Simulation summary

Formula, Symmetry, Functional, Volume [Å³/atom], measured
Mg4BeSi5F30, P-1, DFT (r2SCAN), 11, -
VCrGe2, P21/m, DFT (r2SCAN), 16, -
MgSnSe, R-3m, r2SCAN+rVV10, 30, -
BaYNiO4, P21/m, r2SCAN+U, 14, -
PtB, P63/mmc, DFT (r2SCAN), 11, volume 9.91 Å³/atom (diffraction)
Ag4ZnS3, Pca21, r2SCAN+rVV10, 19, -
CuPd2F6, Pbca, r2SCAN+rVV10, 12, -
Re6MnB3, P63mc, DFT (PBEsol), 11, -